r2SCAN meta-GGA gives tetragonal Cr2B (under 1.5 GPa) a volume of 9.2 Å³/atom. Experimentally, Cr2B (I4/mcm) at ambient pressure has a volume of 9.67 Å³/atom (diffraction).
SevenNet-l3i5 (machine-learned potential) gives tetragonal Al2W2Ti (P4/mbm, no. 127) (remark: doubtful: it relaxed to a cell whose proportions differ from the given one's by over 8%) a minimum optical phonon frequency ω_min at the Γ point (imaginary modes negative) of -79.73 cm⁻¹.
rev-vdW-DF2 gives ZrSnPt2Se8 (P1) (-1% biaxial strain in the (001) plane) an energy relative to the unstrained structure of 1.416 meV atom⁻¹ and an average in-plane normal stress (+ tensile, − compressive) of -0.855 GPa.
PBEsol+D3(BJ) gives orthorhombic AlIn2BN4 (Amm2, no. 38) a calculated E_gap of 0.61 eV.
r2SCAN meta-GGA predicts that monoclinic C3H9ClSi (P2_1/m, no. 11) (shear strain of +1.8% between the [001] and [010] directions) (remark: doubtful) has a reciprocal of the direction-averaged inverse hole effective mass of 2.128 mₑ.
r2SCAN meta-GGA predicts that rhombohedral Zn2SbTi3O8 (R-3m, no. 166) has a volume of 11.5 Å³/atom.
DFT (PBEsol) gives rhombohedral MgNdPO (R-3m, no. 166) ((11-20) in-plane biaxial strain of +0.8%) a volume of 18.4 Å³/atom.
PET-OMat-S (machine-learned potential) predicts that hexagonal Ag3La3Si2Ge (P-62m, no. 189) has a volume of 23.3 Å³/atom.
revTPSS predicts that hexagonal Sn2In3PtSr3 (P-62m, no. 189) (+0.5% axial strain in the [0001] direction) has an average DOS within approximately ±0.2 eV of the Fermi level of 0.380 states/eV per atom.
LAK predicts that tetragonal Cr2CaSrO8 (I-4m2, no. 119) has an E_f of -2.50 eV atom⁻¹.
HSEsol predicts that Ti2BiSb3 (Fmm2) (+1% biaxial strain in the (001) plane) has a calculated E_gap of 0.00 eV.
DFT (PBEsol) predicts that monoclinic HgSn2C3N6 (C2/m, no. 12) (remark: without LO-TO splitting) has a highest-frequency Γ mode without LO–TO splitting of 2091 cm⁻¹.